First-principles data

At the HSE06@PBE level, theta-Al2O3 [C2/m] (under 2.5 GPa pressure) shows a calculated band gap of 6.5 eV. When Al2O3 (θ, C2/m) at ambient pressure is measured, the band gap is 7.4 eV. At the r²SCAN level, tetragonal Pb2TiRuO6 [P4/mmm] shows a magnetic moment of 0.2 μB per atom. According to GGA-PBEsol, NaHg2 [Fd-3m] (at 2.5 GPa) (remark: doubtful) has a density of states within about 0.2 eV of the Fermi level of 0.350 states/eV per atom. According to r²SCAN, trigonal InAl5Sb6 [P3m1] (remark: doubtful: it includes the strain energy of another functional's geometry) has a formation energy of -0.3 eV per atom. According to PET-MAD-S 1.6 (machine-learned potential), tetragonal TaZr2N3 [I4/mmm] (+4.5% uniaxial deformation along [100]) has an energy relative to the unstrained cell of 17.17 meV/atom and a uniaxial stress, positive in tension of 10.39 GPa. At the SevenNet-l3i5+D3(BJ) (machine-learned potential) level, monoclinic Na2ZnHfO4 [C2/m] (+2.4% [010]/[100] shear strain) shows an energy relative to the unstrained cell of 0.994 meV/atom and a shear stress of 1.151 GPa. According to RPBE, tetragonal Rb3Na2Br5 [I4/mmm] (+4.5% (001) biaxial strain) has a volume of 44 Å³ per atom. At the r²SCAN level, NaCl-type SnP (remark: without LO-TO splitting) shows a highest zone-center phonon of 121 cm⁻¹. At the GGA-PBEsol level, SnSiO4 [P2] (+1% uniaxial strain along [010]) shows a volume of 14 Å³ per atom. According to GGA-PBE, rhombohedral AlIn3O6 [R3] (-1% (10-10) biaxial strain) has a volume of 12 Å³ per atom. According to PET-OMat-S (machine-learned potential), orthorhombic SiGe [Pmma] ((001)-plane biaxial strain: +1%, cell clamped out of plane) has an energy relative to the unstrained cell of 2.323 meV/atom and a mean in-plane stress, positive in tension of 1.667 GPa. According to GGA-PBE, rhombohedral Ge3Si7 [R3m] has a volume of 21 Å³ per atom. At the CHGNet 0.3.0 (machine-learned potential) level, rutile GeO2 [P42/mnm] (-1% (001) biaxial strain) shows an energy relative to the unstrained cell of 2.057 meV/atom and a mean in-plane stress, positive in tension of -3.463 GPa. At the GGA-PBE level, hexagonal LiMgPt4 [P-6] (+1.2% (0001) biaxial strain) shows a volume of 15 Å³ per atom. According to GGA-PBEsol, NaLaZr2O6 [Cm] has a calculated band gap of 3.4 eV. According to GGA-PBE, trigonal ZrSi4C3Ge2 [P3m1] has a density of states within about 0.2 eV of the Fermi level of 0.290 states/eV per atom. At the GGA-PBE level, orthorhombic PbAl2HfO6 [Imm2] (-2% (010) biaxial strain) shows an electron effective mass of 1.12 electron masses. According to PET-OMat-S (machine-learned potential), orthorhombic KBiHf2O6 [Amm2] (+1.5% (100) biaxial strain) has a volume of 15 Å³ per atom. At the GW (G0W0@PBE) level, tetragonal ScNbO4 [P-4m2] (under 12 GPa pressure) shows a calculated smallest direct gap of 3.340 eV. Experimentally, ScNbO4 (monoclinic wolframite-type, P2/c) at ambient pressure has a band gap of 4.8 eV (powder, UV-vis diffuse reflectance). According to PET-OMat-S (machine-learned potential), La3In4Cl [I4/mcm] (-3% biaxial strain in the (100) plane) has a volume of 27 Å³ per atom. At the DFT-LDA level, hexagonal ScP2 [P6/mmm] shows a volume of 16 Å³ per atom. According to GGA-PBE, monoclinic NiAg2Hg [C2/m] has a lattice constant a of 10.06 Å, a lattice constant b of 2.984 Å, a lattice constant c of 4.740 Å, a density of 11.61 g/cm³, a mean distance to the nearest neighbour of 2.732 Å and a β of the conventional cell of 107.2 °. At the GGA-PBEsol level, a sheet of HgCl2 shows a mean distance to the nearest neighbour of 2.677 Å, a height between the outermost atoms of 2.901 Å, a lattice constant a of 3.898 Å and a mean distance from the Hg site to its 6 nearest neighbours of 2.677 Å. According to GGA-PBE, hexagonal Rb2Se [P63/mmc] (under 0.5 GPa pressure) has a lowest optical phonon at the zone centre (negative if imaginary) of 24.80 cm⁻¹.